First-principles data

crystal & space group & method & result & measured \\
\hline
BaGa2I8 & C2/m & r²SCAN+rVV10 & effective electron mass at 5° to the a* axis 0.29 m_e; effective mass of electrons along the crystallographic b axis 0.53 m_e; electron effective mass at 5° from the c axis 0.69 m_e & - \\
RbHgSbSe3 & P2_1/c & r²SCAN+rVV10 & electron effective mass at 2° from the c axis 0.23 m_e; effective mass of electrons along the crystallographic b axis 0.28 m_e; effective electron mass at 2° to the a* axis 0.79 m_e & - \\
RbSrNbO4 & P21/m & r2SCAN & electron effective mass at 10° from the c axis 0.79 m_e; conduction-band effective mass normal to that direction 0.57 m_e & - \\
MnBr2F8 & P-1 & r²SCAN+rVV10 & conduction-band effective mass at 23° from [111] 5.7 m_e; conduction-band effective mass at 12° from [01−1] 16 m_e; conduction-band effective mass at 9° from [1−1−1] 36 m_e & - \\
Ba2NF & I41/amd & r2SCAN & electron mass m* in the basal (ab) plane 0.36 m_e; c-axis electron effective mass 1.2 m_e & - \\
Bi2(SO4)3 & R-3c & r2SCAN & electron mass m* in the basal (ab) plane 0.77 m_e; c-axis electron effective mass 0.73 m_e & - \\
K3RhCl6 & P2_1/c & r²SCAN+rVV10 & electron effective mass at 2° from the c axis 1.7 m_e; effective mass of electrons along the crystallographic b axis 2.2 m_e; effective electron mass at 2° to the a* axis 6.1 m_e & - \\
Be2(BO3)(OH)·H2O & P1 & r²SCAN+rVV10 & electron effective mass at 3° from the normal to the ab plane 0.50 m_e; electron effective mass at 18° from the normal to the ac plane 0.56 m_e; electron effective mass in a direction tilted 18 degrees from the a axis 0.58 m_e & - \\
RbGaCl3 & P2_1/c & r²SCAN+rVV10 & electron effective mass at 11° from the normal to the ab plane 2.2 m_e; effective mass of electrons along the crystallographic b axis 7.5 m_e; electron effective mass in a direction tilted 11 degrees from the a axis 11 m_e & - \\
LaPdF7 & P21/c & r2SCAN & electron effective mass at 9° from the c axis 8.0 m_e; effective electron mass at 9° to the a* axis 27 m_e; effective mass of electrons along the crystallographic b axis 35 m_e & - \\
Ca2BiFeO6 & C2/m & r²SCAN+U & effective electron mass at 4° to the a* axis 0.66 m_e; effective mass of electrons along the crystallographic b axis 0.77 m_e; electron effective mass at 4° from the c axis 0.83 m_e & - \\
Mg3MnH7 & P63/mmc & r2SCAN & electron mass m* in the basal (ab) plane 1.4 m_e; c-axis electron effective mass 1.3 m_e & - \\
MnInCl6 & C2 & r²SCAN+U+rVV10 & effective electron mass at 19° to the a* axis 2.1 m_e; effective mass of electrons along the crystallographic b axis 3.4 m_e; electron effective mass at 19° from the c axis 3.7 m_e & - \\
ZnFeVO4 & C2/m & r²SCAN+U & electron effective mass at 10° from the normal to the ab plane 1.2 m_e; effective mass of electrons along the crystallographic b axis 2.5 m_e; electron effective mass in a direction tilted 10 degrees from the a axis 5.0 m_e & - \\
AgZr2TeO8 & C2/m & r2SCAN & electron effective mass at 19° from the normal to the ab plane 1.9 m_e; effective mass of electrons along the crystallographic b axis 2.6 m_e; electron effective mass in a direction tilted 19 degrees from the a axis 7.8 m_e & - \\
CaTiWO6 & P-31c & r2SCAN & electron mass m* in the basal (ab) plane 9.5 m_e; c-axis electron effective mass 36 m_e & - \\
C13H13OP & Pc & r²SCAN+rVV10 & effective mass of electrons along the crystallographic b axis 2.4 m_e; c-axis electron effective mass 3.1 m_e & - \\
C11H12F3NO2 & P2_1 & r²SCAN+rVV10 & effective mass of electrons along the crystallographic b axis 2.2 m_e; electron effective mass at 4° from the normal to the ab plane 28 m_e & - \\
ordered Rb0.5K0.5ScS2 & P-6m2 & r2SCAN & electron mass m* in the basal (ab) plane 0.69 m_e; c-axis electron effective mass 1.0 m_e & - \\
C12H44Cl12In2N6O4 & P-1 & r²SCAN+rVV10 & electron effective mass me* along the a direction 0.88 m_e; electron effective mass at 5° from the normal to the ac plane 1.6 m_e; electron effective mass at 6° from the c axis 3.5 m_e & - \\
Bi2VSe4 & C2/m & r²SCAN+rVV10 & effective mass of electrons along the crystallographic b axis 0.19 m_e; conduction-band effective mass at 2° from [101] 0.47 m_e; conduction-band effective mass at 8° from [10−1] 1.4 m_e & - \\
C19H14O4 & P-1 & r²SCAN+rVV10 & conduction-band effective mass at 6° from [1−10] 8.2 m_e; electron effective mass at 9° from the c axis 14 m_e & - \\
Fe2VBr8 & C2/m & r²SCAN+U+rVV10 & c-axis electron effective mass 5.2 m_e & - \\
CdS & P4_2/mnm & r²SCAN+rVV10 & electron mass m* in the basal (ab) plane 0.19 m_e; c-axis electron effective mass 0.16 m_e & CdS (P63mc): electron mass 0.21 m_e (single crystal, in the basal plane), electron mass 0.21 m_e (along c) \\